Simulation summary

Compound & Space group & Case & Functional & Remark & Result & experiment \\
\hline
ScAlO3 & Cm & - & MACE-MPA-0 (machine-learned potential) & - & Hill shear modulus 68.07 GPa; Young's modulus E in the Hill approximation 178.5 GPa; Poisson's ratio (Hill) 0.311; longitudinal wave velocity of the polycrystalline aggregate 8.294 km s⁻¹; polycrystalline transverse sound velocity 4.342 km s⁻¹; θD from elastic constants 649.5 K & ScAlO3 (Pnma): transverse speed of sound 4.86 km/s (polycrystal, bulk density 4.15 g/cm3); ScAlO3 (perovskite, Pnma): shear modulus 140 GPa (isotropic aggregate value), longitudinal speed of sound 10.08 km/s (isotropic aggregate) \\
SnGe2Si3N8 & Pm & - & SevenNet-0 (machine-learned potential) & - & Hill shear modulus 68.97 GPa; Young's modulus E in the Hill approximation 183.1 GPa; Poisson's ratio (Hill) 0.328; empirically predicted hardness HV 10.41 GPa; longitudinal wave velocity of the polycrystalline aggregate 7.786 km s⁻¹; polycrystalline transverse sound velocity 3.941 km s⁻¹ & - \\
triclinic Al2In2As2SbP & P1 & P1 ordered phase, 67% dissimilar pairs & MACE-MPA-0 (machine-learned potential) & - & Hill shear modulus 26.51 GPa; Young's modulus E in the Hill approximation 69.39 GPa; maximum phonon frequency at Γ (simulation cell) 384.5 cm^-1; ΔE vs. Pm order -5.793 meV atom⁻¹; Poisson's ratio (Hill) 0.309; empirically predicted hardness HV 4.002 GPa & - \\
GaP & - & at the lattice parameters of InP & DFT-PBE & - & Hill shear modulus 32.65 GPa; Young's modulus E in the Hill approximation 61.88 GPa; C11 58.48 GPa; C12 -1.23 GPa; C44 34.66 GPa; longitudinal wave velocity of the polycrystalline aggregate 4.436 km s⁻¹ & unstrained GaP (zincblende, F-43m): shear modulus 58 GPa (isotropic polycrystal average), Young's modulus 142.9 GPa (isotropic polycrystal average) \\
TiMoC & R3m & - & SevenNet-0 (machine-learned potential) & - & Hill shear modulus 82.04 GPa; Young's modulus E in the Hill approximation 212.5 GPa; C11 297.9 GPa; C12 111.6 GPa; C13 116.2 GPa; C33 270.9 GPa & - \\
Si & - & - & DFT-PBE & - & Hill shear modulus 62.68 GPa; Young's modulus E in the Hill approximation 152.3 GPa; C11 153.2 GPa; C12 56.79 GPa; C44 74.74 GPa & shear modulus 66.5 GPa, Young's modulus 162 GPa, C11 165.8 GPa (single crystal, 300 K), C12 64 GPa (single crystal, 300 K), C44 80 GPa (cubic) \\
In2NTe & R-3m & - & PET-OMat-S (machine-learned potential) & - & Hill shear modulus 19.64 GPa; Young's modulus E in the Hill approximation 54.19 GPa; C11 103.7 GPa; C12 76.03 GPa; C13 46.56 GPa; C33 128.5 GPa & - \\
trigonal Hf3S4Se2 & P3m1 & - & PET-MAD-S 1.6+D3(BJ) (machine-learned potential) & - & Hill shear modulus 19.10 GPa; Young's modulus E in the Hill approximation 47.60 GPa; total energy minus that of the P-3m1 configuration in which 33% of pairs are unlike -0.248 meV atom⁻¹ & - \\
cubic TiSrO3 & Pm-3m & pressure: 4.5 GPa & MACE-MPA-0 (machine-learned potential) & - & Hill shear modulus 115.0 GPa; Young's modulus E in the Hill approximation 287.3 GPa; C11 347.9 GPa; C12 112.9 GPa; C44 113.3 GPa; Poisson's ratio (Hill) 0.250 & TiSrO3 (Pm-3m) at ambient pressure: Young's modulus 285 GPa; TiSrO3 (cubic perovskite, Pm-3m) at ambient pressure: C44 122 GPa; TiSrO3 (cubic, Pm-3m) at ambient pressure: C11 315.6 GPa (single crystal, 298 K), C12 100.64 GPa (single crystal, 298 K); TiSrO3 (perovskite, Pm-3m): shear modulus 117 GPa (isotropic aggregate value); TiSrO3 (perovskite, cubic, Pm-3m) at ambient pressure: Poisson's ratio 0.226 (298 K, Hill average of single-crystal constants, ultrasonic pulse) \\
GaCN2 & P63/mmc & - & PET-OMAD-S (machine-learned potential) & - & Hill shear modulus 58.39 GPa; Young's modulus E in the Hill approximation 138.3 GPa; C11 109.5 GPa; C12 18.75 GPa; C13 34.48 GPa; C33 365.7 GPa & - \\
tetragonal Cr2W2Ta & I4/mmm & - & MACE-MPA-0 (machine-learned potential) & - & Hill shear modulus 94.85 GPa; Young's modulus E in the Hill approximation 256.6 GPa; C11 477.1 GPa; C12 202.6 GPa; C13 198.4 GPa; C33 463.7 GPa & - \\
rhombohedral ordered Si0.5Ge0.5 & R-3m & - & DFT-PBE & - & Hill shear modulus 54.70 GPa; Young's modulus E in the Hill approximation 131.9 GPa; C11 154.8 GPa; C12 39.21 GPa; C13 30.49 GPa & - \\
tetragonal Ga3PAs2 & I-4m2 & - & GFN1-xTB (tight binding) & - & Hill shear modulus 31.87 GPa; Young's modulus E in the Hill approximation 81.31 GPa; C11 108.5 GPa; C12 27.84 GPa; C13 45.30 GPa; C33 90.09 GPa & - \\
tetragonal MoCaSe2Cl & I-4m2 & - & PET-OMat-S (machine-learned potential) & - & Hill shear modulus 9.62 GPa; Young's modulus E in the Hill approximation 26.74 GPa; C11 43.54 GPa; C12 30.14 GPa; C13 37.44 GPa; C33 99.92 GPa & - \\
tetragonal PtCo4Fe5 & P4/mmm & - & SevenNet-0 (machine-learned potential) & doubtful: it relaxed to a cell whose proportions differ from the given one's by over 8% & Hill shear modulus 46.79 GPa; Young's modulus E in the Hill approximation 121.0 GPa; C11 130.8 GPa; C12 54.11 GPa; C13 98.67 GPa; C33 162.1 GPa & - \\
Zn2SeTe & P3m1 & - & Stillinger-Weber (force field) & - & Hill shear modulus 32.72 GPa; Young's modulus E in the Hill approximation 86.15 GPa; C11 132.3 GPa; C12 63.28 GPa; C13 49.14 GPa; C33 118.8 GPa & - \\
Ag & - & - & EAM (force field) & - & Hill shear modulus 36.66 GPa; Young's modulus E in the Hill approximation 98.41 GPa; C11 129.2 GPa; C12 91.32 GPa; C44 56.92 GPa; Poisson's ratio (Hill) 0.342 & shear modulus 27 GPa (isotropic), Young's modulus 75.8 GPa (fcc, average), C11 124 GPa (A1, single crystal, 298 K, adiabatic), C12 93.7 GPa (single crystal, 298 K), C44 46.4 GPa (single crystal, 300 K, ultrasonic pulse-echo), Poisson's ratio 0.37 (fcc, annealed) \\
orthorhombic NbTa2CN2 & Imm2 & - & PET-OMat-S (machine-learned potential) & - & Hill shear modulus 166.1 GPa; Young's modulus E in the Hill approximation 418.7 GPa; maximum phonon frequency at Γ (simulation cell) 750.6 cm^-1; ΔE vs. Amm2 order 3.665 meV atom⁻¹ & - \\
trigonal Te & P3121 & - & r2SCAN+D3(BJ)-ATM & - & Hill shear modulus 14.67 GPa; Young's modulus E in the Hill approximation 35.74 GPa; C11 28.57 GPa; C12 6.91 GPa; C13 20.98 GPa & shear modulus 16.7 GPa (polycrystal, 298 K), Young's modulus 41 GPa, C11 32.7 GPa (single crystal, 295 K, sound velocity), C12 8.45 GPa (single crystal), C13 24.9 GPa (trigonal, single crystal, 298 K) \\
orthorhombic InNaSTe & I212121 & - & PET-OMat-S (machine-learned potential) & doubtful: it relaxed to a cell whose proportions differ from the given one's by over 8% & Hill shear modulus 7.73 GPa; Young's modulus E in the Hill approximation 20.79 GPa & - \\
Heusler InAu2Tm & - & - & MACE-MPA-0 (machine-learned potential) & - & Hill shear modulus 28.39 GPa; Young's modulus E in the Hill approximation 76.99 GPa; C11 117.1 GPa; C12 74.94 GPa; C44 34.66 GPa; Poisson's ratio (Hill) 0.356 & - \\
orthorhombic AlY3N4 & Cmmm & - & DFT-PBEsol & - & Hill shear modulus 103.8 GPa; Young's modulus E in the Hill approximation 259.4 GPa; Poisson's ratio (Hill) 0.249; longitudinal wave velocity of the polycrystalline aggregate 7.463 km s⁻¹; polycrystalline transverse sound velocity 4.313 km s⁻¹ & - \\
rock-salt SrTe & Fm-3m & - & SevenNet-l3i5+D3(BJ) (machine-learned potential) & - & Hill shear modulus 16.42 GPa; Young's modulus E in the Hill approximation 42.99 GPa; C11 80.32 GPa; C12 16.06 GPa; C44 10.11 GPa; Poisson's ratio (Hill) 0.309 & - \\
rock-salt PbSe & - & - & DFT-PBEsol & - & Hill shear modulus 30.42 GPa; Young's modulus E in the Hill approximation 76.83 GPa; C11 139.2 GPa; C12 11.42 GPa; C44 17.57 GPa; Poisson's ratio (Hill) 0.263 & shear modulus 26.2 GPa (isotropic average of measured elastic constants), Young's modulus 64.8 GPa, C11 123.7 GPa (300 K), C12 19.7 GPa (rock salt, 77.4 K), C44 15.91 GPa (298 K), Poisson's ratio 0.28 \\